First-principles data

According to SCAN0, orthorhombic Li2GeTe3 (space group Imm2, orthorhombic) has a volume of 29.8 Å3/atom.

According to rev-vdW-DF2, monoclinic Sb2Se5 (space group C2/m, monoclinic) has a volume of 28.1 Å3/atom.

At the rev-vdW-DF2 level, AlOBr (space group Pmmn) shows a volume of 16.7 Å3/atom.

At the optB88-vdW level, rhombohedral InBN2 (space group R3m, rhombohedral) shows a volume of 10.9 Å3/atom.

At the r2SCAN level, monoclinic CuGeF4 (space group C2/c, monoclinic) (pressure: 3 GPa) shows a volume of 12.6 Å3/atom.

At the PBEsol level, rhombohedral V2S3 (space group R-3c, rhombohedral) shows a volume of 15.0 Å3/atom.

According to r2SCAN, rhombohedral AuTaBr6 (space group R-3, rhombohedral) (pressure: 8 GPa) has a volume of 24.1 Å3/atom.

According to LAK, orthorhombic Ga4BPAs4 (space group Imm2, orthorhombic) has a volume of 21.2 Å3/atom.

At the r2SCAN level, Mg3Cd2ZnS6 (space group P-4m2) shows a volume of 23.0 Å3/atom.

At the PET-OMat-S (machine-learned potential) level, Ru6Co4CuNi (space group P3m1) shows a volume of 12.7 Å3/atom.

According to PBEsol, tetragonal Au5Al (space group P4/mmm, tetragonal) (biaxially strained by +1.6% in the (001) plane) has a volume of 17.0 Å3/atom.

According to r2SCAN, orthorhombic In4AlAs2Sb3 (space group Imm2, orthorhombic) has a volume of 31.2 Å3/atom.

According to MACE-MPA-0 (machine-learned potential), orthorhombic HfSeTe (space group I212121, orthorhombic) has a volume of 37.8 Å3/atom.

At the r2SCAN level, monoclinic Zr4Ti4CuAg3 (space group Cm, monoclinic) (biaxially strained by +3% in the (010) plane) shows a volume of 19.2 Å3/atom.

At the PBEsol level, tetragonal MnFe6Co (space group P4/mmm, tetragonal) (-1.5% uniaxial deformation along [001]) shows a volume of 10.8 Å3/atom.

Measurements on C7H6N4S3 (P-1) find a volume of 12.04 Å³/atom (100 K, diffraction). According to PET-MAD-S 1.6+D3(BJ) (machine-learned potential), triclinic C7H6N4S3 (space group P-1, triclinic) has a volume of 12.1 Å3/atom.

According to r2SCAN+rVV10, Zr6RuRh (space group I4/mmm) has a volume of 19.9 Å3/atom.

According to EAM (force field), MgZr2Pt9 (space group P4/mmm) has a volume of 16.9 Å3/atom.

At the PBEsol level, tetragonal CoCu3Al4 (space group P4/mmm, tetragonal) shows a volume of 12.4 Å3/atom.

At the r2SCAN level, In3As2Sb (space group P-3m1) (-2.4% uniaxial strain along [0001]) shows a volume of 24.6 Å3/atom.

At the HSE06 level, Ti6NbAl5 (space group Cmmm) (+2.4% biaxial strain in the (010) plane) shows a volume of 16.7 Å3/atom.

According to MACE-MPA-0 (machine-learned potential), orthorhombic Co2Ag3Ni3 (space group Amm2, orthorhombic) has a volume of 13.7 Å3/atom.

According to PBEsol, monoclinic Ru2CuAl6 (space group C2/m, monoclinic) (+1.2% uniaxial deformation along [100]) has a volume of 13.9 Å3/atom.

At the PBEsol level, orthorhombic NbNi2Al8 (space group Immm, orthorhombic) (biaxially strained by +4.5% in the (100) plane) shows a volume of 15.5 Å3/atom.

At the PBEsol level, monoclinic Pd2PtC2 (space group C2, monoclinic) shows a volume of 12.2 Å3/atom.

In the lab, SeO2 (P42/mbc) shows a volume of 14.58 Å³/atom (139 K, diffraction). At the HSE06+D3 level, orthorhombic SeO2 (space group P212121, orthorhombic) shows a volume of 15.1 Å3/atom.

At the MACE-MPA-0 (machine-learned potential) level, rhombohedral Pd6BiAs (space group R-3m, rhombohedral) (+1.5% uniaxial deformation along [0001]) shows a volume of 17.0 Å3/atom.

Experimentally, CsPbBr3 (Pnma) has a volume of 39.66 Å³/atom (293 K, diffraction). At the PBEsol level, orthorhombic CsPbBr3 (space group Pnma) shows a volume of 36.7 Å3/atom.

At the PBEsol level, orthorhombic BaBi2S4 (space group Cmcm, orthorhombic) shows a volume of 26.7 Å3/atom.

Experiment gives C9H5N (P-1) at ambient pressure a volume of 11.28 Å³/atom (120 K, diffraction). At the r2SCAN+D3(BJ) level, triclinic C9H5N (space group P-1, triclinic) (pressure: 2 GPa) shows a volume of 9.5 Å3/atom.

At the PBEsol level, Pb2SnZnS4 (space group Pm) (at 8 GPa) shows a volume of 22.0 Å3/atom.

At the HSE06 level, rhombohedral Au2NbSe (space group R-3m, rhombohedral) shows a volume of 20.4 Å3/atom.